DFT results

crystal	symmetry	system	method	remark	calculated Eg [eV]	observed
VWGeSi3	Cm	-	HSE06 hybrid DFT	-	0.00	-
WC-type NbN	P-6m2	-1% uniaxial strain along [11-20]	PBEsol+DMFT	-	0.00	unstrained NbN (δ, cubic, Fm-3m): band gap = 0 eV (a metal, no gap)
GaIrRuV	F-43m	at 3 GPa	HSE06 hybrid DFT	-	0.00	-
AgLuSrSe3	Cmcm	-	HSE12+SOC	-	2.42	-
CuLuOS	P4/nmm	at 5 GPa	HSE06 hybrid DFT	-	2.76	-
WMo2Se6	Cm	-	M06-SX	-	1.70	-
AgRu5MoW	Amm2	-	HISS+SOC	-	0.00	-
Sc3C	P63/mcm	on the lattice of Sc3O	r2SCAN meta-GGA	-	0.00	-
BiAlZnS	R3m	-	MGGAC	doubtful: so small a gap may close between the k-points	0.03	-
pyrite-type PdSe2	-	-	HSE06 hybrid DFT	-	0.00	PdSe2 (Pbca): band gap = 0.4 eV (powder, resistivity)
orthorhombic AlAgO2	-	-	M06-SX	-	2.68	band gap = 2.95 eV (orthorhombic β)
SnTi2PbO6	R3m	-	r2SCAN meta-GGA	doubtful: the cells may differ in a second way, such as a distortion that only some of them made, so their differences needn't come from the stated change	1.95	-
GaCuIrMg	F-43m	-	HSE06 hybrid DFT	-	0.00	-
SnTe	Pnma	at 4 GPa	HSE06 hybrid DFT	-	0.00	SnTe (rock salt, Fm-3m) at ambient pressure: band gap = 0.18 eV
Si-III	-	-1% biaxial strain in the (111) plane	HSE06 hybrid DFT	-	0.00	unstrained Si (Ia-3): band gap = 0.03 eV (far-infrared transmission)
RhNaF6	R-3	-	HISS	-	2.98	-
Li2O	Fm-3m	+2.4% uniaxial strain along [110], other dimensions held	HSE06 hybrid DFT	-	6.51	unstrained Li2O (Fm-3m): band gap = 8.0 eV (single crystal)
SnMn2Se4	Cmmm	-	optB86b-vdW+SOC	-	0.00	-
WRu3In2	P4/mmm	-	DFT (PBEsol)	-	0.00	-
Nb2O5	Pmmn	-	r2SCAN+D3(BJ)	doubtful	2.73	Nb2O5 (phase not stated): band gap = 3.48 eV
TaTlNa2Se4	I-42m	-	TM	-	1.77	-
SnZr4Ge	Imma	-	r2SCAN+D3(BJ)-ATM+SOC	-	0.00	-
trigonal ZrLi2F6	-	-	DD-PBE0	-	11.86	-
Ge2Te3	P-31m	-	r2SCAN meta-GGA	-	0.00	-
CdBaOPo	P63mc	+2.25% biaxial strain in the (10-10) plane, other dimensions held	HSE06 hybrid DFT	-	1.33	-
CaCuSiGe2	I4mm	-	HSE06 hybrid DFT	-	0.00	-
AlBP2	P-4m2	+0.5% biaxial strain in the (001) plane	WC	-	0.67	-
BiSCl	P3m1	on the lattice of BiSBr	r2SCAN+D3(BJ)	-	1.98	unstrained BiSCl (SbSI type, Pnma): band gap = 1.89 eV
Rb2PtH4	I4/mmm	-	HSE06 hybrid DFT	-	3.63	-
InCu2W	P4/mmm	on the lattice of WIr2In	HSE06 hybrid DFT	-	0.00	-
Hg3Cd5S8	P3m1	-2% biaxial strain in the (0001) plane	r2SCAN50	-	3.66	-
BiK2LiCl6	R3	-	CAM-B3LYP	-	7.58	-